VTa2Si6 (Fmmm)
functional: SevenNet-l3i5 (machine-learned potential)
energy of formation: -0.39 eV per atom

PbCo3Mn4O12 (R-3)
functional: PBE+U
volume: 10.3 Å³ per atom

SiSe₂ (silicon diselenide) (Ibam), under biaxial strain of -1.5% in the (100) plane
functional: LDA
energy relative to the unstrained cell: 2.465 meV/atom
mean in-plane stress, positive in tension: -1.020 GPa

LaFe₂Ge₂ (I4/mmm)
functional: PBE
resistivity times mean free path, ρλ (along c): 9.254 10⁻¹⁶ Ω m²

SnSSe, sheet
functional: HSE06
remark: doubtful
electron affinity: 5.26 eV

Ga₃ScAl₂N₆ (P31m)
functional: SCAN
mean electron mass: 0.24 electron masses

Ba₃ZrRu₂O₉ (P-3m1)
functional: MACE-MPA-0 (machine-learned potential)
volume: 14.0 Å³ per atom
measured: Ba3ZrRu2O9 (P63/mmc): volume 13.76 Å³/atom (diffraction)

B1 silicon carbide, uniaxial strain ε = +2.4% along [111]
functional: PBEsol
lowest optical phonon at the zone centre (negative if imaginary): 401.6 cm⁻¹

NbTaC (P3m1)
functional: SevenNet-l3i5 (machine-learned potential)
shear modulus (Hill average): 89.30 GPa
Young's modulus (Hill average): 237.8 GPa
elastic constant C11: 352.2 GPa
elastic constant C12: 146.3 GPa
elastic constant C13: 175.9 GPa
elastic constant C33: 437.5 GPa

4H-zinc sulfide, initial structure: P63mc, variant 2
functional: HSE06@PBE
computed smallest direct gap: 3.354 eV
measured: band gap 3.85 eV (4H)

CsCdClI₂ (Pmmm)
functional: PBE
volume: 39.1 Å³ per atom

KLi2BN2 (I4/mmm)
functional: LDA
energy of formation: -0.95 eV per atom

wurtzite CdTe (P63mc), -1% biaxial strain in the (0001) plane
functional: HSE06@PBE
computed smallest direct gap: 1.291 eV
measured: CdTe (P63mc): band gap 1.47 eV (film, UV-Vis absorption)

HgCdSeTe (P3m1)
functional: PW91+U
remark: without LO-TO splitting
top optical phonon: 150 cm⁻¹

Sc4AlN5 (R-3m), -1.2% biaxial strain in the (0001) plane
functional: PBEsol
remark: doubtful: the gap is so narrow that the bands may be crossed or inverted
computed smallest direct gap: 1.153 eV

Pb₂HfZrO₆ (R3m), at 6 GPa
functional: PBE
mean electron mass: 0.34 electron masses

SnSi₄C₃Ge₂ (P3m1), at 10 GPa
functional: PET-MAD-S 1.6 (machine-learned potential)
volume: 14.2 Å³ per atom

Li4CoCuIn2 (R3m)
functional: MACE-MPA-0 (machine-learned potential)
energy of formation: -0.12 eV per atom

CsW₂N₆ (Fd-3m)
functional: PET-MAD-S 1.6 (machine-learned potential)
volume: 17.7 Å³ per atom

HfTaW (Imma)
functional: r2SCAN
remark: doubtful: it includes the strain energy of another functional's geometry
energy of formation: -0.07 eV per atom

WMoTe4 (P21/m)
functional: PBE+D3(BJ)
volume: 24.4 Å³ per atom

Hf₄SnO₁₀ (C2/m)
functional: PBE
remark: doubtful
hole mass (harmonic mean over directions): 0.894 m_e

BaSrF₄ (R-3m)
functional: PBE
volume: 18.6 Å³ per atom

L12 Ni₃Ge (Pm-3m)
functional: LDA
bulk modulus: 245 GPa